Computed values

compound, symmetry, case, theory, remark, result, experiment
Zn2In2O5, "P6_3/mmc, hexagonal", -, GGA-PBE, -, elastic Debye temperature 377.1 K, -
orthorhombic SiS2, Ibam, +2.4% biaxial strain in the (001) plane, PBE+D3(BJ), -, lowest optical phonon at the zone centre (negative if imaginary) 70.52 cm⁻¹; mean electronic relative permittivity 4.034; long-wavelength refractive index (mean over directions) 2.008, -
LaYO3, P3m1, -, HSE03, -, calculated smallest direct gap 5.715 eV, -
ordered In0.5Ga0.5S, "R3m, rhombohedral", -, PBE+D3(BJ), -, volume 23.6 Å³/atom, -
LaMnBiO, "P4/nmm, tetragonal", at a pressure of 4 GPa, r2SCAN meta-GGA, -, volume 21.2 Å³/atom, -
Ni2HfTiO6, R3, -0.8% biaxial strain in the (0001) plane, r2SCAN meta-GGA, -, volume 10.5 Å³/atom, -
ZrMoCN, "P-3m1, trigonal", "(0001) biaxial strain, ε∥ = +3%, ε⊥ = 0", GGA-PBEsol, -, "density of states within about 0.2 eV of the Fermi level 0.627 states/eV per atom; energy relative to the unstrained cell 32.92 meV/atom; mean in-plane stress, positive in tension 14.65 GPa", -
SrCuOS, Pmmm, -, GGA-PBEsol, -, energy of formation -1.29 eV/atom, -
LiLaBi2, "P4/nmm, tetragonal", under uniaxial strain of -1.5% in the [110] direction, PET-OMat-S (machine-learned potential), -, volume 28.6 Å³/atom, -
ordered In0.75Ga0.25P0.75As0.25, "Pmm2, orthorhombic", biaxially strained by +1.2% in the (001) plane, PET-OMat-S+D3(BJ) (machine-learned potential), -, volume 25.0 Å³/atom, -
Ba2ZrPbO6, "I4/m, tetragonal", -, GGA-PBEsol, -, mean electron mass 0.37 m_e, -
ZrSnS2Se2, "P2/m, monoclinic", biaxially strained by +3% in the (100) plane, optB86b-vdW, "doubtful: the average over energy may be far from the value at the Fermi level itself, and can even change the other way", density of states within about 0.2 eV of the Fermi level 0.213 states/eV per atom, -
ordered Sn0.2Ge0.2Si0.6, "R3m, rhombohedral", biaxially strained by -1% in the (0001) plane, GGA-PBE, -, calculated band gap 0.00 eV, -
Te2Ta2Se9, "Fdd2, orthorhombic", -, GGA-PBE, -, mean electron mass 0.81 m_e, -
RuRhAl2, P4/mmm, +1% uniaxial strain along [110], GGA-PBE, -, lowest optical phonon at the zone centre (negative if imaginary) 131.8 cm⁻¹, -
PtPdGeSi, "Pm, monoclinic", under uniaxial strain of +0.8% in the [100] direction, r2SCAN meta-GGA, -, volume 15.7 Å³/atom, -
AlGa3SbP3, R3m, -, DFT-LDA, -, hole mass (harmonic mean over directions) 0.167 m_e, -
Cd2AsI, "R-3m, rhombohedral", -, PET-MAD-S 1.6 (machine-learned potential), -, shear modulus (Hill average) 14.99 GPa; Young's modulus (Hill average) 40.37 GPa; elastic constant C11 71.42 GPa; elastic constant C12 34.53 GPa; elastic constant C13 26.91 GPa; elastic constant C33 75.78 GPa, -
Bi2Sb2Te3Se3, -, "sheet, -0.8% biaxial strain in its plane", DFT-LDA, -, ionization energy 5.29 eV, -
wurtzite indium nitride, "P6_3mc, hexagonal", at a pressure of 3 GPa, GFN1-xTB (tight binding), -, shear modulus (Hill average) 28.46 GPa; Young's modulus (Hill average) 77.25 GPa; elastic constant C11 131.5 GPa; elastic constant C12 70.36 GPa; elastic constant C13 65.67 GPa; elastic constant C33 144.9 GPa, "InN (P63mc): C11 225 GPa (film, grazing-incidence inelastic x-ray scattering), C13 108 GPa (film, grazing-incidence inelastic x-ray scattering), C33 265 GPa (film, grazing-incidence inelastic x-ray scattering); InN (P63mc) at ambient pressure: C12 104 GPa (298 K)"
TaVS5, "Pm, monoclinic", at a pressure of 6 GPa, GGA-PBEsol, -, lattice constant a 4.512 Å; lattice constant b 3.729 Å; lattice constant c 7.299 Å; density 5.311 g/cm³; mean distance to the nearest neighbour 2.278 Å; shortest distance from S to its first shell of neighbours 2.222 Å, -
tungsten ditelluride (WTe2), -, "2D form, strained -0.8% along both in-plane axes", WC, -, density of states within about 0.2 eV of the Fermi level 0.176 states/eV per atom, -
VMoSi4, "Cmmm, orthorhombic", -, GGA-PBEsol, -, bulk modulus 202 GPa, -
CoFe7N2, "P4/mmm, tetragonal", -, vdW-DF-cx, -, density of states within about 0.2 eV of the Fermi level 1.121 states/eV per atom; spin polarisation near the Fermi level -45.93 %; largest spin moment on one atom 2.924 μB, -